Na₅MgAg₂O₄ [P1], intermediate defect pair by GGA-PBE (remark: doubtful: it includes the strain energy of another functional's geometry) => binding energy Eb of the defect pair (negative for attraction) -0.263 eV
Sr₃P₄ [Fdd2] by GGA-PBEsol => formation energy per atom -1.00 eV per atom
Cd₂AsPSe₆ [R3], two-dimensional (2D) nanosheet, 2-layer-thick film by HSE06@PBE (remark: doubtful) => ionization potential 6.39 eV
CdHgPI [Pmm2] by r²SCAN+rVV10 => theoretical widest band gap in the vicinity of the Fermi level 1.381 eV, theoretical E_gap (HOMO-LUMO) 1.381 eV
ScAlN2 [P3m1], (11-20) surface, 10.0 Å film by GGA-PBE => surface energy 1.34 J/m²
WCr₂P₃ [P6̄m2] by GGA-PBEsol => cell parameter a 3.114 Å, cell parameter along the c axis 9.090 Å, calculated density 8.284 g/cm³, ⟨dNN⟩ 2.328 Å, shortest interatomic distance 2.303 Å
Ge₂Sb₄S₃Te₅ [Pm] by rev-vdW-DF2 => volume 28.3 Å³ per atom
TaNbC₂ [P6̄m2] by DFT-LDA => average DOS within approximately ±0.4 eV of the Fermi level 0.380 states/eV per atom
La₃Au₄Sn₄ [Immm] by r²SCAN+SOC => average DOS within approximately ±0.4 eV of the Fermi level 0.274 states/eV per atom
W4Se7Te [Pm], neutral Se vacancy (site 4 of 7), 24-atom cell by HSE06@PBE => theoretical widest band gap in the vicinity of the Fermi level 0.981 eV, theoretical E_gap (HOMO-LUMO) 0.981 eV
rutile-type cobaltous fluoride, Bi-for-Co substitution (BiCo), 1 in every 8 substituted by GGA-PBEsol (remark: doubtful: the moment doesn't fit the electron count, so bands are partly filled on this k-mesh) => M_tot per cell 2.722 μ_B, largest single-site spin moment (m_max) 2.483 μ_B
monoclinic hafnium(IV) oxide [P2₁/c] by SevenNet-l3i5 (machine-learned potential) => volume 11.7 Å³ per atom [experiment: volume 11.53 Å³/atom (diffraction)]
PtAl₂ (platinum dialuminide) [I4/mcm] by GGA-PBE => volume 16.4 Å³ per atom [experiment: PtAl2 (Fm-3m): volume 17.20 Å³/atom (diffraction)]
YGa₂, thin film exposing the (112̄0) face, ≈13-Å-thick layer by r²SCAN => average DOS within approximately ±0.2 eV of the Fermi level 0.537 states/eV per atom
Ti₂InN MAX phase, Zn-for-In substitution (ZnIn), 12.5% Zn substitution by PBE+rVV10L => average DOS within approximately ±0.4 eV of the Fermi level 0.495 states/eV per atom
CoFe [Imma], (001) surface plane, t_film = 15.9 Å by GGA-PBE => work function Φ 4.88 eV